Simulation summary

We ran PBE+U on MnCaCO<sub>4</sub> (Ccc2) and found that its magnetic moment is 0.00 μB/atom.
We ran GW (G0W0@PBE) on HfSc<sub>2</sub>SrO<sub>6</sub> (P4/mmm) and found that its calculated band gap is 2.57 eV.
We ran PBE on a 2D slab of NbVSe<sub>4</sub> and found that its magnetic moment is 0.33 μB/atom.
When Nb<sub>2</sub>NaKO<sub>6</sub> (R3m) is calculated with PBE, the electron effective mass is 0.94 m_e.
When Pt<sub>2</sub>Si (I4/mmm) (biaxially strained by +0.5% in the (001) plane) is calculated with PBEsol, the lowest optical phonon at the zone centre (negative if imaginary) is 140.4 cm⁻¹.
When beta-HgS (F-43m) is calculated with r²SCAN+rVV10, the shear modulus (Hill average) is 13.29 GPa, the Young's modulus (Hill average) is 37.18 GPa, the elastic constant C11 is 70.35 GPa, the elastic constant C12 is 56.81 GPa, the elastic constant C44 is 20.82 GPa and the Poisson's ratio (Hill average) is 0.399. Measurements on it find a C11 of 81.3 GPa (cubic), a C12 of 62.2 GPa (β, 300 K) and a C44 of 26.4 GPa (β, 300 K).
We ran HSE06 on NiAs-type CrTe (spin-polarized, FM) and found that its calculated band gap is 0.00 eV. As measured, CrTe (B8_1 (NiAs type), P63/mmc) has a band gap of 0 eV (metallic, no gap).
We ran LDA on WZrSi<sub>2</sub> (Pmmm) and found that its volume is 15.4 Å³/atom.
When Pb2ZrNbO6 (P4/mmm) (at 20 GPa) is calculated with LDA, the density of states within about 0.2 eV of the Fermi level is 0.318 states/eV per atom.
We ran PBE on a 2D slab of SnCd<sub>5</sub>O<sub>6</sub> (remark: doubtful) and found that its ionization potential is 4.29 eV.
We ran GW (G0W0@PBE) on hexagonal BN (ε_[11-20] = -0.8%, uniaxial) and found that its calculated band gap is 5.10 eV. In the lab, unstrained BN (h-BN, P63/mmc) shows a band gap of 5.9 eV (approximate).
When Ca2BiNbO6 (I4/m) is calculated with r²SCAN, the electron effective mass is 0.64 m_e.
When WO<sub>3</sub> (Pm-3m) (biaxially strained by -0.5% in the (001) plane) is calculated with AM05, the volume is 13.7 Å³/atom. Experiment gives unstrained WO3 (P21/c) a volume of 13.24 Å³/atom (diffraction).
When PbCsI<sub>2</sub>Br perovskite (P4/mmm) is calculated with revPBE+D3(BJ), the energy relative to the Pmmm structure is -12.47 meV/atom.
When TaLaBa<sub>2</sub>O<sub>6</sub> (Pmm2) is calculated with mBJ, the calculated smallest direct gap is 4.355 eV.
We ran r²SCAN+D3(BJ) on SnBr<sub>4</sub> (P-43m) and found that its volume is 36.5 Å³/atom. As measured, SnBr4 (P21/c) has a volume of 38.96 Å³/atom (diffraction).
We ran AM05 on AlInSc<sub>2</sub>N<sub>4</sub> (C2/m) (remark: doubtful: the k-points may have missed a band edge, or a crossing of bands) and found that its hole mass (harmonic mean over directions) is 0.650 m_e.
We ran RPBE on NbTa<sub>2</sub>N<sub>3</sub> (P3) (ε_[11-20] = -1.6%, uniaxial) and found that its calculated band gap is 0.00 eV.
We ran rSCAN on Al<sub>6</sub>P<sub>3</sub>As<sub>2</sub>Sb (P3m1) and found that its volume is 22.6 Å³/atom.
We ran PBE on CdFeNa<sub>2</sub>As<sub>2</sub> (P-4m2) ((110)-layered antiferromagnetic order) (remark: doubtful) and found that its density of states within about 0.4 eV of the Fermi level is 0.592 states/eV per atom.
When Zn<sub>9</sub>Fe<sub>6</sub>SmCa<sub>2</sub> (P6/mmm) is calculated with PBE, the lattice constant a is 8.968 Å and the lattice constant c is 4.317 Å.
When a 2D slab of FeRuBr<sub>6</sub> is calculated with HSE06 (remark: doubtful), the largest spin moment on one atom is 3.993 μB.
We ran PBE on SiC (P3m1) and found that its formation energy is 0.19 eV/atom. In the lab, SiC (phase not stated) shows a formation enthalpy of -65.3 kJ/mol (298 K, marked uncertain).
When cubic TiPbO<sub>3</sub> (at 4 gigapascals) is calculated with HSE06, the calculated smallest direct gap is 2.695 eV.